GW (G₀W₀@PBE) run on rock-salt PbTe [Fm-3m], +2.4% uniaxial strain along [001] finished: calculated band gap = 1.1 eV; vs expt.: unstrained PbTe (rock salt, Fm-3m): band gap = 0.19 eV (4 K, earlier experiment)
r²SCAN run on SrZn₂P₂ [P3̄m1], applied [112̄0]–[0001] shear of +4.5% finished: E_strained − E_unstrained = 5.102 meV per atom, τ_shear = 1.785 GPa
GGA-PBE run on SrHfO₃ [Imma], (001)-plane biaxial strain: +3% finished: volume per atom = 15 A^3/atom
GGA-PBEsol run on cubic Laves phase ScAl₂, at p = 10 GPa finished: volume per atom = 16 A^3/atom
GGA-PBE run on CuSnO₂ [I4mm] (remark: doubtful) finished: magnetization M = 0.1 μB/atom
PET-OMAD-S (machine-learned potential) run on GeC [Cm], +1.2% uniaxial strain along [010] finished: E_strained − E_unstrained = 1.609 meV per atom, longitudinal stress in uniaxial tension (+) or compression (−) = 3.354 GPa
HSE03 run on SnSSe, sheet (remark: doubtful) finished: electron affinity = 4.9 eV
PBE+U run on CsVMo2O8 [P-3m1], at 8 GPa finished: magnetization M = 0.2 μB/atom
LDA run on TaW3Mo2 [Cm] finished: electronic DOS in a window of about ±0.2 eV centered on the Fermi energy = 0.422 states/eV per atom
GGA-PBEsol run on EuIn2As2 [P63/mmc], +2% uniaxial strain along [1-100], other dimensions held finished: highest spin moment of any atom = 6.770 μB, E_strained − E_unstrained = 2.890 meV per atom, longitudinal stress in uniaxial tension (+) or compression (−) = 1.714 GPa
HSE06@PBE run on SnSi₂ [I4̄m2] finished: calculated band gap = 0.8 eV
GFN1-xTB (tight binding) run on SnPb3Se4 [Cmmm], -1.5% biaxial strain in the (001) plane finished: E_strained − E_unstrained = 6.373 meV per atom, half-trace of the in-plane stress tensor (compression negative) = -2.801 GPa
MACE-MPA-0 (machine-learned potential) run on CoVAs₂ [Pmn2₁] finished: K_0 = 129 GPa
GGA-PBE run on Sr₂HfTiO₆ [P4/mmm] finished: unit-cell edge length a = 4.059 Å, unit cell dimension c = 8.049 Å, ρ = 6.230 g/cm3, avg. NN distance r_NN = 2.153 Å, minimum pair distance r_min around Ti sites = 1.934 Å
GGA-PBE run on Ti₂PtNiSi₄ [Pm], (001)-plane biaxial strain: +1.6% finished: volume per atom = 15 A^3/atom
GGA-PBEsol run on HfSnTi₂O₈ [P2] finished: volume per atom = 13 A^3/atom
GGA-PBE run on rock-salt HfN finished: K_0 = 268 GPa; vs expt.: bulk modulus = 260 GPa
GGA-PBEsol run on Hg₄S₂SeTe [P1], Cm ordering, 54% unlike pairs finished: unit-cell edge length a = 4.316 Å, length of lattice vector b = 7.483 Å, unit cell dimension c = 7.484 Å, ρ = 7.817 g/cm3, avg. NN distance r_NN = 2.591 Å
GGA-PBEsol run on Hf2ZrTiO8 [Pmm2], at 1.5 GPa (remark: doubtful) finished: m_e* = 3.10 mₑ
rev-vdW-DF2 run on Sr₂Pd₂Mg [C2/c] finished: electronic DOS in a window of about ±0.2 eV centered on the Fermi energy = 0.428 states/eV per atom
GGA-PBE run on Pt₃In₃Sn₂ [Pmm2] finished: ΔH_f = -0.2 eV atom⁻¹
rev-vdW-DF2 run on Mo₃ReS₈ [Pmm2], [001] axis strained uniaxially by -0.5% finished: electronic DOS in a window of about ±0.4 eV centered on the Fermi energy = 0.239 states/eV per atom
GGA-PBE run on Mo₄GaS₈ [F4̄3m] (remark: doubtful: the run may have ended in a false, metastable or unconverged electronic or spin state) finished: magnetization M = 0.0 μB/atom
PBE+D3(BJ) run on MgSn₃Zn₂O₆ [Pm], (001)-plane biaxial strain: -1% finished: unit-cell edge length a = 4.922 Å, length of lattice vector b = 3.301 Å, unit cell dimension c = 11.42 Å, ρ = 5.439 g/cm3, avg. NN distance r_NN = 2.029 Å, shortest O–X distance (X in the first shell) = 1.931 Å
PET-OMat-S (machine-learned potential) run on Hf₂Zr₃CN₄ [I4mm] finished: lowest zone-centre optic mode frequency (negative when imaginary) = 98.09 cm-1
GGA-PBE run on NbTiCoSi2 [I-4m2] finished: ρ = 5.820 g/cm3, avg. NN distance r_NN = 2.453 Å, unit-cell edge length a = 3.633 Å, unit cell dimension c = 11.06 Å, average distance from the Nb site to its 16 nearest neighbors = 3.061 Å
GGA-PBE run on Nd₂CoSiGe [C2/m] finished: ΔH_f = -0.7 eV atom⁻¹
GGA-PBEsol run on B1 MgO, at p = 5 GPa finished: static ε_r = 9; vs expt.: MgO (Fm-3m) at ambient pressure: static permittivity = 9.64
HSE06@PBE run on Zr₂GeSiO₈ [P3], [112̄0] axis strained uniaxially by +0.75% finished: calculated min. direct gap = 6.300 eV
revTPSS run on Ni [Fm3̄m] finished: magnetization M = 0.7 μB/atom; vs expt.: saturation moment per atom = 0.6 μB (bulk value)
GGA-PBE run on RuPtAg₂Al₈ [C2], lattice fixed to that of RuPtCu₂Al₈ finished: avg. NN distance r_NN = 2.565 Å, average distance from the Ag site to its 10 nearest neighbors = 2.601 Å
Stillinger-Weber (force field) run on CdHgZnSe₃ [P3m1] finished: volume per atom = 26 A^3/atom